Simulation summary

When orthorhombic GaCo3 in Immm, No. 71 is calculated with r2SCAN, the field gradient Vzz (Ga) is 2.56 ×10²¹ V/m², the field gradient's asymmetry (Ga) is 0.96, the quadrupole coupling size (Ga) is 10.6 MHz and the highest NQR line (Ga) is 6.04 MHz.
When tetragonal InZn4Y5 in P4/mmm, No. 123 is calculated with r2SCAN, the permittivity at 633 nm (ε1) is 1.8 and the permittivity at 633 nm (ε2) is 20.
When triclinic Li3V2O10P2 in P-1, No. 2 is calculated with HSE06, the sizes of the largest moments within atomic spheres (V) is 1.49 μB.
We ran r2SCAN on orthorhombic AlFe14Ti in Cmmm, No. 65 and found that its electrons per atom (filled shells, Ti 3d) is 3.0, its band centre from the Fermi level (filled shells, Ti 3d) is -2.19 eV, its electrons per atom (filled shells, Fe 3d) is 6.8, its band centre from the Fermi level (filled shells, Fe 3d) is -2.34 eV, its electrons per atom (filled shells, Al 3p) is 2.8 and its band centre from the Fermi level (filled shells, Al 3p) is -3.62 eV.
We ran r2SCAN on orthorhombic AgK3O2 in Ibam, No. 72 and found that its volume is 20.4 Å³/atom. In the lab, AgK3O2 (P212121) shows a volume of 21.24 Å³/atom (diffraction).
When monoclinic Cd2Cs2Te2Se in C2/m, No. 12 is calculated with HSE06, the calculated band gap is 2.27 eV.
When quadruple perovskite Fe4Cu3PrO12 is calculated with r2SCAN+U, the field gradient Vzz (Pr) is 0.00 ×10²¹ V/m², the field gradient Vzz (Cu) is -13.6 ×10²¹ V/m², the field gradient's asymmetry (Cu) is 0.23, the quadrupole coupling size (Cu) is 72.3 MHz, the highest NQR line (Cu) is 36.5 MHz and the field gradient Vzz (Fe) is -0.36 ×10²¹ V/m².
When monoclinic CrAgCsCl6 in C2, No. 5 is calculated with HSE06, the sizes of the largest moments within atomic spheres (Cr) is 2.73 μB, the sizes of the largest moments within atomic spheres (Ag) is 0.42 μB and the sizes of the largest moments within atomic spheres (Cl) is 0.12 μB.